Simulation summary

CdCl2-type NiCl2 (space group R-3m)
functional: LDA
remark: without LO-TO splitting
highest zone-center phonon frequency: 280 cm⁻¹

TaSbO5 (space group Pmmm)
functional: MACE-MPA-0+D3(BJ) (machine-learned potential)
remark: without LO-TO splitting
highest zone-center phonon frequency: 912 cm⁻¹

coesite (SiO2), -4.5% biaxial (001) strain at constant perpendicular cell length
functional: Vashishta (force field)
remark: without LO-TO splitting
highest zone-center phonon frequency: 672 cm⁻¹
lab value: unstrained SiO2 (rutile (stishovite), P42/mnm): highest zone-centre phonon = 967 cm⁻¹ (Raman scattering)

CuKH3 (space group I4/mcm)
functional: r²SCAN
remark: doubtful: the cells may differ in a second way, such as a distortion that only some of them made, so their differences needn't come from the stated change; without LO-TO splitting
highest zone-center phonon frequency: 1587 cm⁻¹